Computed values

Task: estimate the DFT (PBE) result for AsPtSr (space group P6$_{3}$/mmc) (-1.2% strain applied along the [1$\bar{1}$00] axis).
Answer: density of electronic states g(E) within roughly 0.2 eV on either side of the Fermi level 0.631 states/eV per atom, elastic strain energy 1.113 meV/atom and uniaxial tensile stress (negative in compression) -1.223 GPa

Q: What does DFT (PBEsol) give for C$_{3}$Nb$_{2}$Ta (space group R32)?
A: The density of electronic states g(E) within roughly 0.2 eV on either side of the Fermi level is 0.798 states/eV per atom.

Q: What does WC give for Mg2Pt (space group P6222) (+2% biaxial strain in the (10-10) plane, other dimensions held)?
A: The density of electronic states g(E) within roughly 0.4 eV on either side of the Fermi level is 0.346 states/eV per atom.

Task: estimate the revPBE result for LaO$_{6}$ScY$_{2}$ (space group P3m1) (remark: doubtful).
Answer: harmonic mean of the directional hole effective masses 1.520 m_0

Q: What does PBE+D3(BJ) give for Ca$_{2}$Cl$_{6}$Zn (space group C2/m)?
A: The mean Ca-site bond distance (CN = 6) is 2.735 Å.

Q: What does SevenNet-l3i5 (machine-learned potential) give for Si$_{4}$VW$_{2}$Zr (space group Pm)?
A: The bulk elastic modulus is 194 GPa.

Q: What does GW (G0W0 from PBE) give for BaF$_{4}$Sr (space group R$\bar{3}$m)?
A: The calculated electronic band gap is 9.80 eV.

Q: What does DFT (PBEsol) give for NiWO4 (space group P2/c) (spins ferromagnetic)?
A: The largest local magnetic moment (spin contribution) is 1.506 Bohr magnetons.
Experimentally, NiWO4 (P2/c) has an ordered moment of 2.25 μB (for Ni, by neutron diffraction, on a single crystal).

Task: estimate the r²SCAN+D3(BJ) result for Ga2TeSe (space group R3m) (-2.4% biaxial strain in the (0001) plane).
Answer: lattice strain Δd/d$_{0}$ of the (0001) planes 1.597 %

Task: estimate the MACE-MPA-0 (machine-learned potential) result for AlNi$_{6}$Sn$_{2}$ (space group P$\bar{6}$2m).
Answer: lowest optical phonon frequency at Γ (imaginary shown as negative) 71.79 cm^-1

Q: What does PET-OMat-S (machine-learned potential) give for Be$_{4}$CuP$_{3}$ (space group P$\bar{6}$m2) (at p = 1 GPa)?
A: The volume per atom is 12.7 Å³/atom.

Task: estimate the DFT (PBE) result for N$_{2}$TaW (space group Pmm2) ((010) plane strained biaxially by +3%, remaining dimensions unchanged) (remark: without LO-TO splitting).
Answer: maximum zone-center phonon frequency (no LO-TO splitting) 530 cm^-1

Task: estimate the rSCAN result for Fe$_{4}$MnTa (space group P6$_{3}$mc).
Answer: net spin moment 1.89 μB per atom

Task: estimate the MACE-MPA-0 (machine-learned potential) result for AuCoSn$_{2}$ (space group P$\bar{3}$m1) (remark: without LO-TO splitting).
Answer: maximum zone-center phonon frequency (no LO-TO splitting) 197 cm^-1

Task: estimate the Stillinger-Weber (force field) result for wurtzite CdTe (at p = 1.5 GPa).
Answer: volume per atom 32.8 Å³/atom
When CdTe (F-43m) at ambient pressure is measured, the volume is 34.01 Å³/atom (diffraction).

Q: What does rigid-ion Morse (force field) give for CoMgO$_{2}$ (space group Pmn2$_{1}$)?
A: The bulk elastic modulus is 117 GPa.

Q: What does DFT (PBEsol) give for CrN$_{3}$NbZr (space group Imm2) ((001) in-plane biaxial strain of -0.75%)?
A: The volume per atom is 10.3 Å³/atom.

Task: estimate the PW91 result for BGaP$_{2}$ (space group R3m).
Answer: volume per atom 16.4 Å³/atom

Q: What does DFT (PBE) give for GeO$_{4}$Si (space group Imm2) (at p = 7.5 GPa)?
A: The CBM effective mass is 0.60 m_0.

Q: What does DFT (PBEsol) give for C$_{6}$PbSi$_{5}$ (space group P3m1) (remark: without LO-TO splitting)?
A: The maximum zone-center phonon frequency (no LO-TO splitting) is 933 cm^-1.

Task: estimate the DFT (PBEsol) result for FeNi (space group Pm$\bar{3}$m).
Answer: E$_{f}$ 0.10 eV atom⁻¹

Q: What does AM05 give for cubic NaO$_{3}$Ta?
A: The calculated electronic band gap is 2.29 eV.
Experiment gives NaO3Ta (perovskite) a band gap of 4.0 eV (undoped photocatalyst).

Q: What does r2SCAN meta-GGA give for N$_{2}$OSiZr (space group Cc) (keeping the GeSiN$_{2}$O lattice)?
A: The harmonic mean of the directional hole effective masses is 1.119 m_0.

Task: estimate the MACE-MPA-0 (machine-learned potential) result for Bi3Sb (space group Pm) (+2.25% uniaxial strain along [001], other dimensions held).
Answer: elastic strain energy 3.288 meV/atom and uniaxial tensile stress (negative in compression) 1.249 GPa

Q: What does DFT (PBEsol) give for GeSnV (space group Fdd2)?
A: The volume per atom is 16.9 Å³/atom.

Q: What does SevenNet-l3i5 (machine-learned potential) give for Ag$_{3}$Bi$_{2}$S$_{6}$Sb (space group P$\bar{3}$m1)?
A: The bulk elastic modulus is 61 GPa.

Q: What does r²SCAN+rVV10 give for IrCoSi2 (space group Pmn21)?
A: The density of electronic states g(E) within roughly 0.2 eV on either side of the Fermi level is 0.352 states/eV per atom.

Task: estimate the DFT (PBEsol) result for a 2D slab of Te$_{2}$V.
Answer: electron affinity 4.96 eV

Q: What does PBE+D3(BJ) give for BrCa$_{2}$ClH$_{2}$ (space group P4mm)?
A: The lowest optical phonon frequency at Γ (imaginary shown as negative) is 108.9 cm^-1 and the mean electronic dielectric constant ε$_{∞}$ is 3.986.

Q: What does vdW-DF-C09 give for BiBr$_{2}$CuI$_{2}$ (space group P2/m) (at p = 1.5 GPa)?
A: The CBM effective mass is 0.38 m_0.

Task: estimate the DFT-LDA result for KO$_{6}$ScTi$_{2}$ (space group Amm2) (remark: doubtful).
Answer: CBM effective mass 2.16 m_0

Q: What does DFT (PBEsol) give for Al$_{5}$CoNi$_{3}$Ru (space group Amm2)?
A: The net spin moment is 0.07 μB per atom.